Computed values

Calculations on neutral Cu_i in Hg4GaVO8 (F222, #22) (supercell of 28 atoms) with DFT (PBE) yield a calculated largest gap near EF of 0.566 eV and a calculated E_LUMO − E_HOMO of 0.000 eV.

Calculations on a (110) slab of zinc-blende cadmium(II) sulfide (film thickness 10.3 Å) with DFT (r2SCAN) yield a conduction band minimum below the vacuum level of 4.22 eV. When CdS (P63mc) is measured, the electron affinity is 4.8 eV (single crystal, photoemission).

Calculations on Ga2BAl3N6 (P31m) with GW (G0W0@PBE) yield a calculated energy gap of 4.84 eV.

With DFT (PBE), we obtain for a (110) slab of CsCl-type LaHg (film thickness 5.5 Å) a workfunction of 3.00 eV.

Calculations on an isolated sheet of ordered GeTe0.25Se0.75 with DFT (LDA) yield an ionization potential of 4.32 eV.

Calculations on Ba3HfTi2O9 (Cm, #8) with hybrid DFT (HSE06) yield a calculated largest gap near EF of 3.637 eV and a calculated E_LUMO − E_HOMO of 3.637 eV.

Calculations on a (110) slab of zinc-blende gallium(III) phosphide (film thickness 9.7 Å) with DFT (PBE) yield an ionization potential of 5.34 eV. Measurements on it find an ionisation energy of 6.01 eV ((110) face).

With LAK, we obtain for P_N (next to 2 Nb and 4 Ti) in Ti2Nb2CN3 (I4/mmm, #139) (1-in-12 replacement) (remark: doubtful: it includes the strain energy of another functional's geometry) a ΔE_sub of 2.88 eV.

With DFT (r2SCAN), we obtain for β-tin(IV) nitride (P6_3/m, #176) (remark: doubtful) a directionally averaged hole effective mass (harmonic mean) of 2.685 m₀.

With DFT (LDA), we obtain for the (100) surface of LaMnAs (P4/nmm) (10.0 Å film) a workfunction of 2.92 eV.

With DFT (PBEsol), we obtain for N substituting for O (next to 3 Ga) in GaAlO3 (Cm) (16.7% N) a net spin magnetic moment per cell of 1 μ_B and a maximum local spin moment of 0.584 μ_B.

With DFT (PBE), we obtain for a (11-20) slab of Ca3SSe2 (P-6m2, #187) (film thickness 6.1 Å) a surface energy per unit area of 0.75 J/m².

With r2SCAN+rVV10, we obtain for Sn_Sb (7-fold site) in Ir3Ge7-type molybdenum antimonide (3.57% Sn doping) a N(E) within ~0.4 eV of EF of 0.790 states/eV per atom.

Calculations on Sb substituting for S (next to 1 Mg and 3 Zn) in Mg2Zn2S3Se (P3m1) (under +1.6% of biaxial strain in the (0001) plane (on the ordered crystal's own axes), 8.33% Sb) with HSE03 (remark: doubtful) yield a net spin magnetic moment per cell of 0.000 μ_B and a maximum local spin moment of 0.000 μ_B.

With DFT (PBEsol), we obtain for Zn_In in InBSb2 (P-4m2, #115) (25% Zn doping) a lattice constant a of 3.965 Å, a lattice parameter c of 6.222 Å, an average distance from the dopant site to its 4 nearest neighbors of 2.618 Å and a per-atom volume change ΔV/V0 of -3.730 %.

Calculations on a (100) slab of rutile vanadium dioxide (P4_2/mnm, #136) (film thickness 11.3 Å) with revPBE yield a workfunction of 5.62 eV. In experiments on VO2 (P21/c), the work function is 4.81 eV.

Calculations on Ge_In in In2S3 (indium sulphide) (R-3c, #167) (1-in-12 replacement) with PW91 (remark: doubtful: it includes the strain energy of another functional's geometry) yield a ΔE_sub of 1.31 eV.

With DFT (PBEsol), we obtain for TiBiFeRuO6 (R3, #146) a formation enthalpy of -1.56 eV per atom.

Calculations on Zr_W (next to 4 Mo and 4 W) in ordered W0.5Mo0.5 (Pmmm, #47) (25% Zr doping) with DFT (PBEsol) yield a N(E) within ~0.4 eV of EF of 0.523 states/eV per atom.

Calculations on Nb8C5N (Cmmm, #65) with DFT (LDA) yield a density ρ of 8.013 g/cc, an average nearest-neighbour interatomic distance of 2.143 Å, a lattice constant a of 6.208 Å, a unit-cell edge length b of 8.784 Å, a lattice parameter c of 6.212 Å and an average distance from N to its 6 nearest neighbors of 2.153 Å.

With rVV10, we obtain for PbBr2 (lead dibromide) (R-3m, #166) a lattice constant a of 4.472 Å, a lattice parameter c of 18.55 Å, a density ρ of 5.691 g/cc, an average nearest-neighbour interatomic distance of 3.083 Å and a mean interlayer distance of 6.183 Å. As measured, PbBr2 (Pnma) has a density of 6.66 g/cm³.

With RPBE+D3, we obtain for the (100) surface of GaSb (I-4m2) (8.3 Å film) a workfunction of 4.26 eV. Measurements on GaSb (F-43m) find a work function of 4 eV (single crystal, (100) face, p-type).

Calculations on a (001) slab of InGaAlN3 (P2_1, #4) (film thickness 9.8 Å) with PBEsol+D3(BJ) (remark: doubtful: it includes the strain energy of another functional's geometry) yield a surface energy per unit area of 2.49 J/m².

With DFT (PBEsol), we obtain for Zn_Al (next to 8 Al and 4 Nb) in TiNbAl6 (P4/mmm, #123) (1-in-24 replacement) a ΔE_sub of 0.46 eV.

Calculations on a sheet of WMoS4 (Pmma) (3 layers) with hybrid DFT (HSE06) yield an ionization potential of 5.64 eV.

Calculations on neutral V_Zr in Ce2ZrS6 (P-3m1, #164) (supercell of 36 atoms) with DFT (PBEsol) yield a net spin magnetic moment per cell of 2 μ_B and a maximum local spin moment of 0.328 μ_B.

Calculations on a (100) slab of orthorhombic zinc silicon nitride (Pna2_1, #33) (film thickness 10.6 Å) with DFT (PBE) yield an average nearest-neighbour interatomic distance of 1.775 Å, a film thickness measured between the outermost atomic centers of 9.074 Å and a shortest interatomic distance of 1.650 Å.

With DFT (PBEsol), we obtain for the (110) surface of Hf5C2N3 (I4/mmm) (9.1 Å film) a surface energy per unit area of 1.74 J/m².

With MACE-MPA-0+D3(BJ) (machine-learned potential), we obtain for Rb2KNaS6 (Cm, #8) (remark: doubtful: the cell and its end members may not have kept one structure) an E_mix (ref. RbKS3 and RbNaS3, both Cmc21) of 4.815 meV per atom.

With DFT (PBEsol), we obtain for a (111) slab of CaF2-type nickel disilicide (film thickness 18.7 Å) a N(E) within ~0.2 eV of EF of 0.310 states/eV per atom.

With DFT (PBEsol), we obtain for Mg2SiGeN4 (Pc, #7) (remark: doubtful: it includes the strain energy of another functional's geometry) an E_mix (ref. MgGeN2 and MgSiN2, both Pna21) of 3.236 meV per atom.

With MACE-MPA-0 (machine-learned potential), we obtain for Zr substituting for Y in LaYAl2O6 (R32) (1 in 4) a ΔE_sub of 1.99 eV.